Simulation summary

Q: What does PET-MAD-S 1.6 (machine-learned potential) give for GeSi3O8 [Immm] (+0.75% biaxial strain in the (001) plane)?
A: The energy relative to the unstrained cell is 2.328 meV/atom and the mean in-plane stress, positive in tension is 5.935 GPa.

Task: estimate the r²SCAN result for Ge2Si5C5 [Cm] (pressure: 12 GPa) (remark: doubtful: the cells may differ in a second way, such as a distortion that only some of them made, so their differences needn't come from the stated change).
Answer: volume 12.0 Å³ per atom

Q: What does GGA-PBEsol give for ordered NiSi0.125Ge0.875 [Pm] ((001) in-plane biaxial strain of +2.4%, no out-of-plane cell relaxation)?
A: The mean distance to the nearest neighbour is 2.345 Å, the shortest distance from Ni to its first shell of neighbours is 2.289 Å and the longest distance from Ni to its first shell of neighbours is 2.919 Å.

Q: What does GGA-PBEsol give for MgCdZnSe3 (magnesium cadmium zinc selenide) [P3m1]?
A: The formation energy is -0.79 eV per atom.

Task: estimate the GGA-PBE result for ordered Cd0.5Mg0.5Se [P3m1].
Answer: density 4.308 g/cm³, mean distance to the nearest neighbour 2.623 Å, lattice constant a 4.324 Å, lattice constant c 7.016 Å and mean distance from the Se site to its 4 nearest neighbours 2.643 Å

Q: What does PET-OMat-S+D3(BJ) (machine-learned potential) give for ordered Mg0.5Zn0.5O [P3m1] (biaxial ε_∥ = +1.6%, (0001) plane)?
A: The lowest optical phonon at the zone centre (negative if imaginary) is 134.6 cm⁻¹.

Q: What does GGA-PBE give for the Cr-Hg-Zn-Al compound Cr7Hg4Zn2Al2 [Fd-3m]?
A: The volume is 16.9 Å³ per atom.

Task: estimate the GGA-PBE result for SrAl6HfO12 (strontium aluminum hafnium oxide) [C2] (biaxial ε_∥ = -0.75%, (001) plane).
Answer: longest distance from O to its first shell of neighbours 1.839 Å and strain normal to the (001) plane 0.180 %

Task: estimate the PBE+D3(BJ) result for ordered MoS1.5Se0.5 [P3m1] (+3% strain applied along the [1-100] axis).
Answer: lattice constant a 3.247 Å, lattice constant c 12.19 Å, density 5.577 g/cm³, mean distance to the nearest neighbour 2.422 Å, shortest distance from S to its first shell of neighbours 2.398 Å and longest distance from S to its first shell of neighbours 2.433 Å

Task: estimate the SCAN result for rhodium monogermanide [Pm-3m] (applied [110]–[001] shear of +6.75%).
Answer: density of states within about 0.2 eV of the Fermi level 1.050 states/eV per atom, mean Fermi velocity 3.721 10⁵ m/s, energy relative to the unstrained cell 9.127 meV/atom and shear stress 2.965 GPa

Task: estimate the GGA-PBEsol result for orthorhombic InS [Pnnm].
Answer: lowest optical phonon at the zone centre (negative if imaginary) 42.06 cm⁻¹, mean electronic relative permittivity 10.40 and long-wavelength refractive index (mean over directions) 3.224

Task: estimate the GGA-PBE result for ordered ZnS0.5Se0.5 [P-4m2] (biaxial ε_∥ = +1.5%, (110) plane).
Answer: hole mass (harmonic mean over directions) 0.291 m_e, energy relative to the unstrained cell 2.211 meV/atom and mean in-plane stress, positive in tension 1.165 GPa

Task: estimate the WC result for TaNbV2O10 [Pm] (-0.5% biaxial strain in the (100) plane).
Answer: electron effective mass 1.28 electron masses

Task: estimate the LDA result for nickel phosphorus triselenide [R3].
Answer: magnetic moment 0.00 μB per atom

Q: What does GGA-PBE give for In2NAs [R3m] (biaxial ε_∥ = -0.5%, (11-20) plane)?
A: The volume is 22.2 Å³ per atom.

Task: estimate the optB88-vdW result for PdS2 [Pbca] (-0.8% biaxial strain in the (010) plane) (remark: doubtful).
Answer: density of states within about 0.4 eV of the Fermi level 0.206 states/eV per atom

Q: What does GGA-PBE give for Hf2V [P-3m1] (+1% biaxial strain in the (0001) plane)?
A: The strain normal to the (0001) plane is -0.865 %.

Q: What does PET-OMat-S+D3(BJ) (machine-learned potential) give for BiSb3S6 [R3m]?
A: The volume is 24.3 Å³ per atom.

Q: What does GGA-PBEsol give for YInGaN3 (yttrium indium gallium nitride) [C2/m] (pressure: 6 GPa)?
A: The lattice constant a is 14.02 Å, the lattice constant b is 3.279 Å, the lattice constant c is 6.416 Å, the density is 7.326 g/cm³, the mean distance to the nearest neighbour is 2.168 Å and the shortest distance from N to its first shell of neighbours is 2.120 Å.

Task: estimate the PET-MAD-S 1.6 (machine-learned potential) result for δ-WN [P-6m2].
Answer: volume 10.1 Å³ per atom
Measurements on it find a volume of 10.23 Å³/atom (diffraction).

Q: What does GGA-PBEsol give for AlBN2 [P3m1] (pressure: 8 GPa)?
A: The lowest optical phonon at the zone centre (negative if imaginary) is 300.2 cm⁻¹ and the mean electronic relative permittivity is 4.904.

Q: What does rev-vdW-DF2 give for α-selenium(I) bromide (biaxial ε_∥ = +0.8%, (010) plane)?
A: The longest distance from Br to its first shell of neighbours is 2.465 Å and the strain normal to the (010) plane is -0.362 %.

Task: estimate the B3LYP result for Sc2GaAlO6 [Cm].
Answer: calculated band gap 4.85 eV

Q: What does r²SCAN give for wurtzite aluminium antimonide?
A: The elastic constant C33 is 119.4 GPa, the elastic constant C44 is 25.56 GPa, the Poisson's ratio (Hill average) is 0.260, the Vickers hardness (empirical estimate) is 4.793 GPa, the longitudinal speed of sound in a polycrystal is 4.842 km/s and the transverse speed of sound in a polycrystal is 2.756 km/s.
Measurements on AlSb (F-43m) find a Poisson's ratio of 0.268 (isotropic average of measured elastic constants), a Knoop hardness of 4 GPa, a longitudinal speed of sound of 4.85 km/s (298 K) and a transverse speed of sound of 2.84 km/s.

Q: What does PET-OMat-S+D3(BJ) (machine-learned potential) give for Zn5S3Se2 [R3m] (+4.5% shear strain between [0001] and [1-100])?
A: The energy relative to the unstrained cell is 3.335 meV/atom and the shear stress is 1.146 GPa.

Q: What does PET-OMat-S (machine-learned potential) give for Pb3Ge5 (lead germanide) [P3m1] (remark: doubtful: it relaxed to a cell whose proportions differ from the given one's by over 8%)?
A: The lowest optical phonon at the zone centre (negative if imaginary) is 27.30 cm⁻¹.

Task: estimate the GGA-PBEsol result for ordered Sn0.5Si4.5C [Cm] (-3% strain applied along the [010] axis).
Answer: lattice constant a 12.27 Å, lattice constant b 3.482 Å, lattice constant c 10.45 Å, density 3.237 g/cm³, mean distance to the nearest neighbour 2.078 Å and shortest distance from C to its first shell of neighbours 1.911 Å

Task: estimate the MACE-MPA-0 (machine-learned potential) result for Al5Co3 [Im-3m].
Answer: formation energy -0.35 eV per atom

Q: What does SevenNet-0 (machine-learned potential) give for WVSi2 (tungsten vanadium silicide) [Pmc21]?
A: The formation energy is -0.37 eV per atom.

Task: estimate the GGA-PBEsol result for B6N5P [Cm].
Answer: transverse speed of sound in a polycrystal 9.327 km/s and elastic Debye temperature 1611 K

Task: estimate the GGA-PBE result for the Lu-Ni-Sn compound Lu2NiSn3 [P63/mmc].
Answer: lattice constant a 9.564 Å and lattice constant c 6.937 Å

Task: estimate the PBE+D3(BJ) result for GeSSe [P-3m1] (biaxial ε_∥ = +1.5%, (0001) plane).
Answer: volume 21.0 Å³ per atom